## lanthanum orthoferrite (LaFeO₃)
r²SCAN+rVV10 results
formation energy from the elements: -2.9 eV/atom
experimental value: formation enthalpy = -1374 kJ/mol, or -2.848 eV/atom (298 K)

## sodium lanthanum chloride NaLaCl₄ in P3, non-spin-polarized
r²SCAN+rVV10 results
mean atomic volume: 24 Å^3/atom

## zinc manganese oxide ZnMnO₃ in Pnma
DFT (PBE) results
net spin moment: 0.0 Bohr magnetons per atom

## potassium magnesium cobalt fluoride K₂MgCoF₆ in Fm3̄m
hybrid DFT (HSE06) results
computed band-gap energy: 5.1 eV

## Ag2UCl6 in P-6
r²SCAN+rVV10 results
largest atomic magnetic moment: 1.92 μB
magnetic polarization J: 0.00 T
energy of the lowest non-ferromagnetic order relative to the ferromagnetic state: -5 meV per magnetic atom

## LaTaO4 in Cmcm
DFT (r2SCAN) results
computed smallest direct gap: 3.50 eV

## CrPS in Pmn21
DFT (r2SCAN) results
formation energy from the elements: -0.7 eV/atom

## SnNH in P2₁3, start: HSE06
derived from G0W0@HSE06 results
one-shot GW bandgap correction ΔE_g on top of HSE06: 0.41 eV

## palladium cadmium arsenide Pd₅CdAs in P4/mmm
DFT (r2SCAN) results
rigidity modulus: 52 GPa
Young's modulus: 139 GPa

## cesium potassium cobalt oxide CsKCo₂O₄ in P4mm
r²SCAN+U results
formation energy from the elements: -1.4 eV/atom

## LaPb₂ intermetallic in I4₁/amd
DFT (r2SCAN) results
mean atomic volume: 31 Å^3/atom

## Sr2CoTcO6 in C2/m
r²SCAN+U results
theoretical density: 5.82 g/cc
formation energy ΔE_cp relative to the most competing phases: -38 meV atom⁻¹

## Fe₂CoIr intermetallic in P4/mmm
DFT (r2SCAN) results
formation energy from the elements: -0.2 eV/atom

## titanium vanadium oxide TiVO₄ in Cmmm
hybrid DFT (HSE06) results
largest atomic magnetic moment: 0.82 μB
magnetic polarization J: 0.19 T
energy of the lowest non-ferromagnetic order relative to the ferromagnetic state: 5 meV per magnetic atom

## Fe₃Co intermetallic in P4/mmm
DFT (PBE) results
net spin moment: 2.3 Bohr magnetons per atom
experimental value: Fe3Co (phase not stated): saturation moment per atom = 2.5 μB (approximate peak value of Fe-Co alloys near this composition)

## manganese iron cobalt phosphide MnFeCo₂P₂ in Pmn2₁
DFT (PBE) results
net spin moment: 0.8 Bohr magnetons per atom

## scheelite-type ZnCaF₄
hybrid DFT (HSE06) results
computed smallest direct gap: 7.76 eV

## K2LiCrBr6 in P-3m1
r²SCAN+rVV10 results
largest atomic magnetic moment: 2.84 μB
magnetic polarization J: 0.00 T
energy of the lowest non-ferromagnetic order relative to the ferromagnetic state: -3 meV per magnetic atom

## Mn₄CoCuGa₂ intermetallic in Pmn2₁
DFT (r2SCAN) results
largest atomic magnetic moment: 3.67 μB
magnetic polarization J: 0.00 T
magnitude of the spin polarisation of the Fermi-level density of states: 0.0 %
energy of the lowest non-ferromagnetic order relative to the ferromagnetic state: -75 meV per magnetic atom

## CaGeB₂O₆ in R3̄
AFQMC on cohesion (with the RPA's size correction) results
auxiliary-field QMC cohesive energy E_coh: 6.08 eV/atom
fraction of the cohesive energy due to electron correlation: 31 %

## bismuth zinc titanate in P4mm
an optimally tuned hybrid (PBE-based, with a spin-orbit correction) results
computed smallest vertical gap minus fundamental gap at the optimally tuned hybrid level: 1.04 eV

## Ag₂VO₆As in P1̄
DFT (r2SCAN) results
net spin moment: 0.0 Bohr magnetons per atom

## lutetium scandium oxide in Pnma
hybrid DFT (HSE06) results
formation energy from the elements: -3.7 eV/atom

## rhombohedral titanium(III) fluoride
DFT (r2SCAN) results
mean atomic volume: 14 Å^3/atom
experimental value: volume = 14.53 Å³/atom (diffraction)